Formula  Space group  Case  Functional  Remark  Result  measured
YIrAgAl5  C2/m  under uniaxial strain of -1% in the [010] direction  DFT-PBEsol  -  density of states within about 0.4 eV of the Fermi energy 0.344 states/eV per atom; strain energy 0.642 meV per atom; uniaxial stress (tension positive) -1.305 GPa  -
Hf3TaAl2C2  P-6m2  -  DFT-r2SCAN  -  ΔEf -0.77 eV atom⁻¹  -
high-temperature barium metasilicate  -  biaxially strained by -2.4% in the (001) plane  rigid-ion Morse (force field)  -  V/N 16.0 Å^3/atom  -
Sr2FeCuO4  C2/m  P = 4.5 GPa  AK13  -  calculated energy band gap 1.08 eV  -
niobium diarsenide  C2/m  biaxially strained by -1% in the (100) plane  SOGGA  -  V/N 17.2 Å^3/atom  unstrained NbAs2 (C2/m): volume 18.01 Å³/atom (295 K, diffraction)
Sc3SnO2  P63/mmc  -  DFT-r2SCAN  -  elastic modulus C33 219.7 GPa; elastic modulus C44 86.08 GPa; Voigt-Reuss-Hill Poisson ratio ν_VRH 0.241; longitudinal sound velocity vl (polycrystalline) 6.641 km s⁻¹; aggregate shear-wave velocity VS 3.877 km s⁻¹; Debye temperature from elastic constants 522.6 K  -
Ti4CoAl3  Cm  -1% biaxial strain in the (001) plane  SOGGA11  -  density of states within about 0.2 eV of the Fermi energy 1.000 states/eV per atom  -
NbAl2  P6422  in the unit cell of WAl2  mBEEF  -  calculated energy band gap 0.00 eV  -
Fe5Te4  I4/m  -  PBEsol+DMFT  -  calculated energy band gap 0.00 eV  -
LiNa2AgO2  I4/mmm  -  MS0  -  ΔEf -1.20 eV atom⁻¹  -
Zr3MoSe6  R-3  -  DFT-r2SCAN  -  density of states within about 0.2 eV of the Fermi energy 0.437 states/eV per atom; spin polarisation near the Fermi level 5.16 %; max. atomic spin moment ms 1.645 μB  -
Nb2FeNi9  P4/mmm  -  DFT-HSE06  doubtful  ΔEf -0.13 eV atom⁻¹  -
Zr3Al4  Immm  -  DFT-r2SCAN  -  ΔEf -0.54 eV atom⁻¹  -
Mg2Y3  P4/mmm  at 6 GPa  DFT-r2SCAN  -  spectral reflectance at 589 nm 52.06 %; extinction coefficient k at 589 nm 3.004; extinction coefficient k at 193 nm 1.605  -
Mg2Co2CuO5  Amm2  -  DFT-PBEsol  doubtful: it relaxed to a cell whose proportions differ from the given one's by over 8%  calculated energy band gap 0.00 eV  -
Ba2TiO3F2  P4/nmm  -  PBEsol0  -  calculated energy band gap 4.56 eV  -
HgMg7S6Se2  P3m1  -  DFT-r2SCAN  -  V/N 23.9 Å^3/atom  -
MnCo4Pd  P2/m  -  N12  -  density of states within about 0.2 eV of the Fermi energy 0.969 states/eV per atom; spin polarisation near the Fermi level -60.27 %; max. atomic spin moment ms 3.288 μB  -
Ti3NbC2N2  R-3m  -  PET-MAD-S 1.6 (machine-learned potential)  -  arithmetic mean of the Voigt and Reuss shear moduli 166.9 GPa; Young's modulus (Voigt–Reuss–Hill average) 411.7 GPa; elastic modulus C11 473.1 GPa; elastic modulus C12 143.4 GPa; elastic modulus C13 162.8 GPa; elastic modulus C33 433.8 GPa  -
Pb3CdSe2Te2  R-3m  biaxially strained by +0.75% in the (11-20) plane  GFN1-xTB (tight binding)  -  strain energy 0.917 meV per atom; avg. in-plane stress (+ = tension) 0.693 GPa  -
Ag4Sn  C2/m  biaxially strained by +1.2% in the (100) plane  DFT-r2SCAN  -  a 9.287 Å; b 4.303 Å; unit cell dimension c 6.617 Å; volumetric mass density 9.826 g/cm3; average distance from each atom to its closest neighbor 2.899 Å; shortest Ag nearest-neighbour distance 2.892 Å  unstrained Ag4Sn (Mg type (hP2), P63/mmc): density 10 g/cm³
bromine  Cmce  P = 2 GPa  rVV10  -  electron band mass 1.16 m₀  -
Li2BeSnSe4  I-4  P = 1 GPa  DD-r2SCANH  -  calculated smallest direct gap 3.319 eV  -
C2N2O6S2  C2/c  -  DFT (LDA)  -  calculated energy band gap 3.76 eV  -